[PET-OMat-S (machine-learned potential)] tetragonal NbAs (I4₁md, no. 109), in the unit cell of NbP: Voigt–Reuss–Hill shear modulus = 103.3 GPa, E_Hill = 272.5 GPa, single-crystal elastic constant C11 = 373.8 GPa, single-crystal elastic constant C12 = 242.6 GPa, single-crystal elastic constant C13 = 192.4 GPa, single-crystal elastic constant C33 = 298.4 GPa
[SevenNet-0 (machine-learned potential)] trigonal MnGeN₂ (P3m1, no. 156) (remark: not the ground state): Voigt–Reuss–Hill shear modulus = 42.18 GPa, E_Hill = 109.0 GPa, single-crystal elastic constant C11 = 123.8 GPa, single-crystal elastic constant C12 = 40.84 GPa, single-crystal elastic constant C13 = 66.18 GPa, single-crystal elastic constant C33 = 248.6 GPa
[PET-MAD-S 1.6 (machine-learned potential)] trigonal SnTa₄C₃Ge₂ (P3m1, no. 156) (remark: doubtful: it relaxed to a cell whose proportions differ from the given one's by over 8%): Voigt–Reuss–Hill shear modulus = 26.92 GPa, E_Hill = 75.83 GPa, single-crystal elastic constant C11 = 162.2 GPa, single-crystal elastic constant C12 = 98.68 GPa, single-crystal elastic constant C13 = 140.0 GPa, single-crystal elastic constant C33 = 239.3 GPa
[SevenNet-l3i5 (machine-learned potential)] rhombohedral MoRe₃S₄Te₄ (R3m, no. 160): Voigt–Reuss–Hill shear modulus = 15.26 GPa, E_Hill = 41.38 GPa, single-crystal elastic constant C11 = 72.72 GPa, single-crystal elastic constant C12 = 38.62 GPa, single-crystal elastic constant C13 = 36.83 GPa, single-crystal elastic constant C33 = 62.72 GPa
[DFT (PBE)] orthorhombic W₂MoO₉ (Cmmm, no. 65): Voigt–Reuss–Hill shear modulus = 109.1 GPa, E_Hill = 269.9 GPa, Poisson's ratio (Voigt–Reuss–Hill average) = 0.237, aggregate compressional wave velocity VP = 7.600 km s⁻¹, aggregate shear-wave velocity VS = 4.462 km s⁻¹
[MACE-MPA-0 (machine-learned potential)] rhombohedral PtCoSi₄ (R-3m, no. 166): Voigt–Reuss–Hill shear modulus = 42.98 GPa, E_Hill = 118.6 GPa, single-crystal elastic constant C11 = 215.8 GPa, single-crystal elastic constant C12 = 121.8 GPa, single-crystal elastic constant C13 = 141.6 GPa, single-crystal elastic constant C33 = 246.7 GPa
[PET-OMat-S (machine-learned potential)] rhombohedral Pb₄CdSeTe₄ (R3m, no. 160): Voigt–Reuss–Hill shear modulus = 9.59 GPa, E_Hill = 26.48 GPa, single-crystal elastic constant C11 = 50.35 GPa, single-crystal elastic constant C12 = 38.01 GPa, single-crystal elastic constant C13 = 30.42 GPa, single-crystal elastic constant C33 = 40.36 GPa
[DFT (PBEsol)] hexagonal BaF₂ (P-62m, no. 189): Voigt–Reuss–Hill shear modulus = 26.49 GPa, E_Hill = 70.44 GPa, single-crystal elastic constant C11 = 107.1 GPa, single-crystal elastic constant C12 = 57.50 GPa, single-crystal elastic constant C13 = 46.34 GPa; vs experiment: BaF2 (Fm-3m): Young's modulus 65.6 GPa; BaF2 (fluorite, Fm-3m): shear modulus 25.1 GPa
[MACE-MPA-0 (machine-learned potential)] rhombohedral ordered Cd₃As₁.₅Sb₀.₅ (R-3m, no. 166): Voigt–Reuss–Hill shear modulus = 9.18 GPa, E_Hill = 25.62 GPa, single-crystal elastic constant C11 = 62.27 GPa, single-crystal elastic constant C12 = 39.20 GPa, single-crystal elastic constant C13 = 31.78 GPa, single-crystal elastic constant C33 = 45.35 GPa
[revPBE] Ge2SSe (R-3m): Voigt–Reuss–Hill shear modulus = 44.21 GPa, E_Hill = 106.8 GPa, single-crystal elastic constant C11 = 114.6 GPa, single-crystal elastic constant C12 = 28.96 GPa, single-crystal elastic constant C13 = 39.69 GPa
[PET-OMat-S (machine-learned potential)] cubic Li₂CdPb (Fm-3m, no. 225): Voigt–Reuss–Hill shear modulus = 12.64 GPa, E_Hill = 33.48 GPa, single-crystal elastic constant C11 = 36.70 GPa, single-crystal elastic constant C12 = 29.36 GPa, single-crystal elastic constant C44 = 26.97 GPa, Poisson's ratio (Voigt–Reuss–Hill average) = 0.325
[PET-OMat-S (machine-learned potential)] tetragonal LaMnCoGe₂ (I-4m2, no. 119) (remark: not the ground state): Voigt–Reuss–Hill shear modulus = 49.85 GPa, E_Hill = 126.9 GPa, single-crystal elastic constant C11 = 158.0 GPa, single-crystal elastic constant C12 = 52.35 GPa, single-crystal elastic constant C13 = 72.42 GPa, single-crystal elastic constant C33 = 129.3 GPa
[DFT (PBE)] trigonal ordered Ga₀.₅Al₀.₅Bi (P3m1, no. 156) (remark: doubtful): Voigt–Reuss–Hill shear modulus = 19.47 GPa, E_Hill = 49.69 GPa, single-crystal elastic constant C11 = 64.15 GPa, single-crystal elastic constant C12 = 23.24 GPa, single-crystal elastic constant C13 = 21.30 GPa, single-crystal elastic constant C33 = 73.15 GPa
[PET-OMAD-S (machine-learned potential)] hexagonal Ti₃B₂Si (P6₃/mmc, no. 194): Voigt–Reuss–Hill shear modulus = 69.53 GPa, E_Hill = 180.1 GPa, single-crystal elastic constant C11 = 193.3 GPa, single-crystal elastic constant C12 = 110.3 GPa, single-crystal elastic constant C13 = 119.4 GPa, single-crystal elastic constant C33 = 243.9 GPa
[DFT (PBE)] rutile (TiO₂): Voigt–Reuss–Hill shear modulus = 107.4 GPa, E_Hill = 275.4 GPa, single-crystal elastic constant C11 = 255.5 GPa, single-crystal elastic constant C12 = 175.1 GPa, single-crystal elastic constant C13 = 151.9 GPa; vs experiment: shear modulus 111 GPa (rutile), Young's modulus 283 GPa (rutile, ceramic), C11 273 GPa (rutile, single crystal, 293 K), C12 177 GPa (rutile, 298 K), C13 146 GPa (rutile, 298 K)
[PET-MAD-S 1.6 (machine-learned potential)] orthorhombic ordered TiSi₀.₅Ge₀.₅ (Pmmm, no. 47): Voigt–Reuss–Hill shear modulus = 32.93 GPa, E_Hill = 90.81 GPa
[SevenNet-l3i5 (machine-learned potential)] rhombohedral InAlO₃ (R3, no. 146): Voigt–Reuss–Hill shear modulus = 73.80 GPa, E_Hill = 188.6 GPa, single-crystal elastic constant C11 = 306.4 GPa, single-crystal elastic constant C12 = 115.8 GPa, single-crystal elastic constant C13 = 64.71 GPa, single-crystal elastic constant C33 = 207.3 GPa
[PW91] InN (F-43m): Voigt–Reuss–Hill shear modulus = 52.94 GPa, E_Hill = 139.1 GPa, single-crystal elastic constant C11 = 162.6 GPa, single-crystal elastic constant C12 = 104.9 GPa, single-crystal elastic constant C44 = 79.41 GPa, Poisson's ratio (Voigt–Reuss–Hill average) = 0.313
[PET-OMAD-S (machine-learned potential)] monoclinic WMo₅N₆ (C2/m, no. 12): Voigt–Reuss–Hill shear modulus = 202.8 GPa, E_Hill = 509.7 GPa
[GFN1-xTB (tight binding)] clausthalite (PbSe): Voigt–Reuss–Hill shear modulus = 48.19 GPa, E_Hill = 124.0 GPa, single-crystal elastic constant C11 = 289.3 GPa, single-crystal elastic constant C12 = 0.38 GPa, single-crystal elastic constant C44 = 18.04 GPa, Poisson's ratio (Voigt–Reuss–Hill average) = 0.286; vs experiment: shear modulus 25.9 GPa (clausthalite), Young's modulus 64.8 GPa, C11 123.7 GPa (rock salt, 298 K), C12 19.3 GPa (300 K), C44 16.42 GPa (rock salt, 195.8 K), Poisson's ratio 0.28
[PET-OMat-S (machine-learned potential)] Fe2CoPd5 (P4/mmm): Voigt–Reuss–Hill shear modulus = 70.06 GPa, E_Hill = 181.2 GPa, single-crystal elastic constant C11 = 263.0 GPa, single-crystal elastic constant C12 = 56.69 GPa, single-crystal elastic constant C13 = 117.5 GPa, single-crystal elastic constant C33 = 203.0 GPa
[PET-OMat-S (machine-learned potential)] cubic Cs₂TlNiF₆ (Fm-3m, no. 225): Voigt–Reuss–Hill shear modulus = 22.70 GPa, E_Hill = 58.77 GPa, single-crystal elastic constant C11 = 86.47 GPa, single-crystal elastic constant C12 = 28.25 GPa, single-crystal elastic constant C44 = 19.21 GPa, Poisson's ratio (Voigt–Reuss–Hill average) = 0.294
[EAM (force field)] cubic Fe (Fm-3m, no. 225): Voigt–Reuss–Hill shear modulus = 28.67 GPa, E_Hill = 78.59 GPa, single-crystal elastic constant C11 = 105.5 GPa, single-crystal elastic constant C12 = 98.76 GPa, single-crystal elastic constant C44 = 80.00 GPa, Poisson's ratio (Voigt–Reuss–Hill average) = 0.370; vs experiment: Fe (Im-3m): shear modulus 81 GPa (298 K), Poisson's ratio 0.28 (welded); Fe (bcc, Im-3m): Young's modulus 197 GPa
[SevenNet-0 (machine-learned potential)] rhombohedral LiBiO₃ (R-3c, no. 167): Voigt–Reuss–Hill shear modulus = 51.39 GPa, E_Hill = 131.3 GPa, single-crystal elastic constant C11 = 178.2 GPa, single-crystal elastic constant C12 = 73.46 GPa, single-crystal elastic constant C13 = 66.37 GPa, single-crystal elastic constant C33 = 129.6 GPa